First-principles data

PBE run on Ag₃AuMg₄ in Im3̄m finished: atomic volume = 18.3 Å³ per atom
r2SCAN run on AuSb₂ in Pa3̄, P = 8 GPa finished: atomic volume = 23.5 Å³ per atom; vs measured: AuSb2 (Pa-3) at ambient pressure: volume 24.60 Å³/atom (diffraction)
PBEsol run on zincblende SeZn finished: atomic volume = 22.3 Å³ per atom; vs measured: volume 22.55 Å³/atom (diffraction)
PET-MAD-S 1.6 (machine-learned potential) run on diamond-cubic Ge, P = 2 GPa finished: atomic volume = 22.3 Å³ per atom; vs measured: Ge (Fd-3m) at ambient pressure: volume 22.63 Å³/atom (diffraction)
PET-OMat-S (machine-learned potential) run on rutile GeO2 in P42/mnm finished: atomic volume = 9.8 Å³ per atom; vs measured: volume 9.21 Å³/atom (diffraction)
PBE run on B19 MoPt finished: atomic volume = 15.4 Å³ per atom
LDA run on OTe₃Zn₄ in P4̄3m finished: atomic volume = 22.2 Å³ per atom
PBE run on ordered AlP₀.₅Sb₀.₅ in P4̄m2 finished: atomic volume = 25.2 Å³ per atom
LDA run on CaPt₅ in P6/mmm finished: atomic volume = 17.4 Å³ per atom
r2SCAN run on ClLaS in P4/nmm finished: atomic volume = 27.5 Å³ per atom; vs measured: ClLaS (Pbcm): volume 28.01 Å³/atom (diffraction)
PBEsol run on CsCl-type MgPd, -1% equibiaxial strain in (001) finished: atomic volume = 15.7 Å³ per atom; vs measured: unstrained MgPd (Pm-3m): volume 15.19 Å³/atom (diffraction)
r2SCAN run on Nb in Im-3m, at 2 GPa finished: atomic volume = 17.8 Å³ per atom; vs measured: Nb (Im-3m) at ambient pressure: volume 18.56 Å³/atom (diffraction)
revPBE run on CuAl2-type AgIn₂, P = 4 GPa finished: atomic volume = 22.4 Å³ per atom; vs measured: AgIn2 (I4/mcm) at ambient pressure: volume 22.17 Å³/atom (diffraction)
PBEsol run on In2AlP3 in I-4m2 finished: atomic volume = 23.6 Å³ per atom
LDA run on CaPd2P2 in I4/mmm finished: atomic volume = 15.9 Å³ per atom
PET-OMAD-S+D3(BJ) (machine-learned potential) run on Zn2SSe in P-4m2, -3% biaxial strain in the (001) plane finished: atomic volume = 19.6 Å³ per atom
PBE+D3(BJ) run on AgIn3 in P-3m1 finished: atomic volume = 23.4 Å³ per atom
LDA run on BeSeTeZn in P3m1, +0.75% equibiaxial strain in (0001) finished: atomic volume = 21.6 Å³ per atom
PBE run on NaCl-type SSr finished: atomic volume = 27.8 Å³ per atom; vs measured: volume 27.14 Å³/atom (diffraction)
LDA run on alpha′-Ag₃In, P = 7.5 GPa finished: atomic volume = 16.2 Å³ per atom; vs measured: Ag3In (Pm-3m) at ambient pressure: volume 17.79 Å³/atom (diffraction)
PET-OMat-S (machine-learned potential) run on δ-H₂Nb, +1.2% [001] uniaxial strain finished: atomic volume = 8.0 Å³ per atom; vs measured: unstrained H2Nb (Fm-3m): volume 7.92 Å³/atom (diffraction)
LAK run on CaNSbSr₂ in P4/mmm finished: atomic volume = 27.0 Å³ per atom
PBE run on NaYSe2 in R-3m finished: atomic volume = 26.2 Å³ per atom
PBEsol run on rock-salt TiN in Fm-3m finished: atomic volume = 9.3 Å³ per atom; vs measured: volume 9.49 Å³/atom (diffraction)